HfZr2MoC2N2 [Cm], +0.75% biaxial strain in the (001) plane by r²SCAN → D(E) averaged from about 0.2 eV below to about 0.2 eV above EF 0.455 states/eV per atom, strain energy 1.719 meV atom⁻¹, average in-plane normal stress (+ tensile, − compressive) 3.041 GPa
ScNbVMo [Pm], +2.25% uniaxial strain along [100] by PW91 → D(E) averaged from about 0.2 eV below to about 0.2 eV above EF 1.306 states/eV per atom, Fermi-surface average of vF 2.815 10⁵ m/s
mercury barium copper oxide HgBa2CuO4 [P4/mmm, No. 123], +1.5% uniaxial deformation along [100] by PBE+D3 → D(E) averaged from about 0.2 eV below to about 0.2 eV above EF 0.094 states/eV per atom, strain energy 1.432 meV atom⁻¹, uniaxial stress σ (positive in tension) 1.591 GPa
CsCl-type lithium auride, under biaxial strain of +3% in the (111) plane, other dimensions fixed by r²SCAN → D(E) averaged from about 0.2 eV below to about 0.2 eV above EF 0.215 states/eV per atom, Fermi-surface average of vF 11.56 10⁵ m/s, average in-plane normal stress (+ tensile, − compressive) 3.670 GPa
TiWN2 [P4/mmm] by AM05 → D(E) averaged from about 0.2 eV below to about 0.2 eV above EF 0.502 states/eV per atom, Fermi-surface average of vF 6.506 10⁵ m/s
YHF [F-43m, No. 216] by optB86b-vdW → D(E) averaged from about 0.2 eV below to about 0.2 eV above EF 0.413 states/eV per atom, Fermi-surface average of vF 4.373 10⁵ m/s
simple cubic antimony, under 3 GPa pressure by rSCAN → D(E) averaged from about 0.2 eV below to about 0.2 eV above EF 0.453 states/eV per atom, Fermi-surface average of vF 16.34 10⁵ m/s
hafnium tungsten platinum silicide Hf2WPtSi4 [Pm, No. 6], cell parameters taken from Ti2WPtSi4 by GGA-PBE → D(E) averaged from about 0.2 eV below to about 0.2 eV above EF 0.364 states/eV per atom
tantalum niobium carbide Ta2Nb4C3 [C2/m, No. 12], C2/m site ordering, fraction of unlike pairs = 44% by WC → D(E) averaged from about 0.2 eV below to about 0.2 eV above EF 0.332 states/eV per atom
MoGeSi [I4mm, No. 107], +4.5% uniaxial deformation along [110] by LDA (remark: doubtful) → D(E) averaged from about 0.2 eV below to about 0.2 eV above EF 0.141 states/eV per atom
Ti3Ir3GeSi2 [P-62m, No. 189], under 12 GPa pressure by GGA-PBE → D(E) averaged from about 0.2 eV below to about 0.2 eV above EF 0.656 states/eV per atom
Mn-Fe-Co compound MnFe2Co [Cmmm, No. 65], (100) in-plane biaxial strain of +3% by SCAN → D(E) averaged from about 0.2 eV below to about 0.2 eV above EF 0.744 states/eV per atom, Fermi-surface average of vF 3.485 10⁵ m/s, spin polarization near EF 14.64 %, maximum atom-resolved spin moment 2.583 μ_B
lithium iron phosphide LiFeP [P4/nmm, No. 129], +3% uniaxial deformation along [001] by GGA-PBEsol → D(E) averaged from about 0.2 eV below to about 0.2 eV above EF 0.523 states/eV per atom, strain energy 3.553 meV atom⁻¹, uniaxial stress σ (positive in tension) 2.879 GPa
yttrium copper sulfide Y2CuS4 [I4/mmm, No. 139], cell parameters taken from Ce2CuS4 by GGA-PBEsol (remark: doubtful) → D(E) averaged from about 0.2 eV below to about 0.2 eV above EF 0.177 states/eV per atom
AuCu3Ge4 [P2/m], +3% uniaxial strain along [100] by rSCAN → D(E) averaged from about 0.2 eV below to about 0.2 eV above EF 0.335 states/eV per atom
TaWCSi [C2/m, No. 12], (001) in-plane biaxial strain of -1.2% by SCAN → D(E) averaged from about 0.2 eV below to about 0.2 eV above EF 0.343 states/eV per atom, strain energy 6.263 meV atom⁻¹, average in-plane normal stress (+ tensile, − compressive) -6.564 GPa
strontium scandium tin silicide SrScSn2Si2 [Amm2, No. 38] by GGA-PBEsol → D(E) averaged from about 0.2 eV below to about 0.2 eV above EF 0.411 states/eV per atom
B2 nickel titanium [Pm-3m, No. 221] by GGA-PBE → D(E) averaged from about 0.2 eV below to about 0.2 eV above EF 1.415 states/eV per atom, Fermi-surface average of vF 3.336 10⁵ m/s
niobium tungsten oxide NbWO5 [I4mm, No. 107] by GGA-PBE → D(E) averaged from about 0.2 eV below to about 0.2 eV above EF 0.284 states/eV per atom
TiWCo6 [P4/mmm] by GGA-PBE → D(E) averaged from about 0.2 eV below to about 0.2 eV above EF 0.953 states/eV per atom
cubic double perovskite Sr2MnWO6 [Fm-3m] by GGA-PBEsol → D(E) averaged from about 0.2 eV below to about 0.2 eV above EF 0.313 states/eV per atom, spin polarization near EF 18.95 %, maximum atom-resolved spin moment 3.474 μ_B [experiment: Sr2MnWO6 (P21/c): ordered moment 4.54 μB (for Mn, 2.4 K, neutron powder diffraction)]
platinum nickel sulfide PtNiS2 [Pmmm, No. 47], (001) in-plane biaxial strain of -3% by GGA-PBE → D(E) averaged from about 0.2 eV below to about 0.2 eV above EF 0.246 states/eV per atom, strain energy 15.22 meV atom⁻¹, average in-plane normal stress (+ tensile, − compressive) -4.612 GPa
tantalum tungsten molybdenum phosphide TaWMo2P4 [Pmm2, No. 25] by WC → D(E) averaged from about 0.2 eV below to about 0.2 eV above EF 0.379 states/eV per atom
GeIn2Te4 [R3m, No. 160] by r²SCAN → D(E) averaged from about 0.2 eV below to about 0.2 eV above EF 0.214 states/eV per atom
InBSF4 [F-43m, No. 216] by r²SCAN (remark: doubtful) → D(E) averaged from about 0.2 eV below to about 0.2 eV above EF 0.071 states/eV per atom
La3Ni2B2N3 [I4/mmm, No. 139] by rSCAN → D(E) averaged from about 0.2 eV below to about 0.2 eV above EF 0.352 states/eV per atom
titanium arsenide [P6_3/mmc, No. 194], -1.5% [1-100] uniaxial strain, lateral dimensions fixed by GGA-PBEsol → D(E) averaged from about 0.2 eV below to about 0.2 eV above EF 0.447 states/eV per atom
molybdenum tantalum telluride MoTaTe4 [P-6m2, No. 187], (0001) in-plane biaxial strain of -1% by rev-vdW-DF2 → D(E) averaged from about 0.2 eV below to about 0.2 eV above EF 0.591 states/eV per atom, strain energy 2.462 meV atom⁻¹, average in-plane normal stress (+ tensile, − compressive) -1.443 GPa
EuSiSb2 [P3m1] by GGA-PBEsol (remark: doubtful) → D(E) averaged from about 0.2 eV below to about 0.2 eV above EF 0.872 states/eV per atom, spin polarization near EF 32.62 %
Y2VAs2O2 [P-6m2], at 2.5 GPa by GGA-PBEsol → D(E) averaged from about 0.2 eV below to about 0.2 eV above EF 0.431 states/eV per atom, spin polarization near EF 64.89 %, maximum atom-resolved spin moment 1.079 μ_B
ordered Zr0.5Ti0.5Si [Pmn2_1, No. 31], (001) in-plane biaxial strain of +1% by GGA-PBE → D(E) averaged from about 0.2 eV below to about 0.2 eV above EF 0.287 states/eV per atom
CoBi2GeO6 [R3, No. 146], under biaxial strain of -2.25% in the (0001) plane, other dimensions fixed by GGA-PBE → D(E) averaged from about 0.2 eV below to about 0.2 eV above EF 0.607 states/eV per atom, spin polarization near EF -99.64 %, maximum atom-resolved spin moment 2.477 μ_B